Calculated properties

| Formula | Space group | System | Functional | B0 [GPa] | expt. |
|---|---|---|---|---|---|
| tetragonal GeO2 | - | - | PET-OMAD-S (machine-learned potential) | 228 | bulk modulus 259 GPa (tetragonal) |
| Hf1 N3 Nb2 | I4/mmm | - | GGA-PBEsol | 302 | - |
| AlB2-type HfB2 | - | - | GGA-PBEsol | 266 | bulk modulus 282 GPa (powder, radial X-ray diffraction under pressure) |
| rock-salt NaBr | - | - | GGA-PBEsol | 22 | bulk modulus 20.7 GPa (rock salt, 300 K, adiabatic, from single-crystal constants, ultrasonic pulse) |
| hexagonal La2O3 | P-3m1 | - | GGA-PBEsol | 124 | bulk modulus 113 GPa (powder, high-pressure equation of state) |
| NbWMo2 | Cmmm | - | PET-OMAD-S (machine-learned potential) | 238 | - |
| Ga1 Pd2 Sc1 | Fm-3m | - | GGA-PBEsol | 146 | - |
| C2 Hf1 Ta1 V1 | R3m | - | PET-OMAD-S (machine-learned potential) | 206 | - |
| NaCl-type YAs | - | - | GGA-PBE | 77 | - |
| B1 C1 Li1 | P63/mmc | -0.5% uniaxial strain along [1-100] | GGA-PBEsol | 159 | - |
| rutile MgF2 | P42/mnm | - | GGA-PBEsol | 101 | bulk modulus 101.5 GPa (rutile, single crystal, 293 K, adiabatic, Hill average from single-crystal constants, ultrasonic pulse) |
| Mg1 O3 Zn2 | P3m1 | +1.5% uniaxial strain along [0001] | GGA-PBEsol | 133 | - |
| BeZrSi | P63/mmc | - | GGA-PBEsol | 147 | - |
| w-BN | - | - | GFN1-xTB (tight binding) | 388 | bulk modulus 375 GPa (synchrotron powder diffraction in a diamond anvil cell to 66 GPa) |
| rock-salt SrS | Fm-3m | +4.5% shear strain between [001] and [110] | GGA-PBEsol | 53 | unstrained SrS (Fm-3m): bulk modulus 58 GPa (powder) |
| inverse perovskite Sr3PbO | - | - | PET-OMAD-S (machine-learned potential) | 44 | - |
| zinc-blende InSb | - | at 2 GPa | GGA-PBEsol | 52 | InSb (zincblende, F-43m) at ambient pressure: bulk modulus 47 GPa |
| Ni2 Ta1 | I4/mmm | - | GGA-PBEsol | 236 | - |
| cubic AlAs | - | at 6 GPa | GGA-PBEsol | 97 | AlAs (F-43m) at ambient pressure: bulk modulus 74 GPa (X-ray diffraction in a diamond anvil cell) |
| Be5 Pd1 | F-43m | - | PET-OMAD-S (machine-learned potential) | 146 | - |
| Mo2 Ta1 W1 | P2/m | - | GGA-PBEsol | 274 | - |
| MgGeO3 | R-3c | - | PET-MAD-S 1.6 (machine-learned potential) | 110 | MgGeO3 (ilmenite, R-3): bulk modulus 187 GPa (cubic-anvil XRD) |
| SnPb3Te4 | Pm-3m | - | PET-OMAD-S (machine-learned potential) | 44 | - |
| O4 Te1 Zn1 | P2/c | - | MACE-MPA-0 (machine-learned potential) | 116 | - |
| Ca4SO3 | Pm-3m | - | GGA-PBEsol | 89 | - |
| AgMo3 | Pm-3m | - | GGA-PBEsol | 244 | - |
| Al2 In1 N4 Sc1 | I-4 | - | GGA-PBEsol | 169 | - |
| diamond-cubic Ge | Fd-3m | at 2 GPa | GGA-PBEsol | 77 | Ge (Fd-3m) at ambient pressure: bulk modulus 74.9 GPa (298 K) |
| Hg2 Mg1 Te3 | I-4m2 | - | GGA-PBEsol | 40 | - |
| AlB2-type TaB2 | P6/mmm | - | GGA-PBEsol | 320 | bulk modulus 336.3 GPa (AlB2-type hexagonal, powder, equation of state from high-pressure X-ray diffraction) |
| TaV3 | Fm-3m | - | PET-OMAD-S (machine-learned potential) | 165 | - |
| LiAg2Ge | Fm-3m | - | PET-OMAD-S (machine-learned potential) | 77 | - |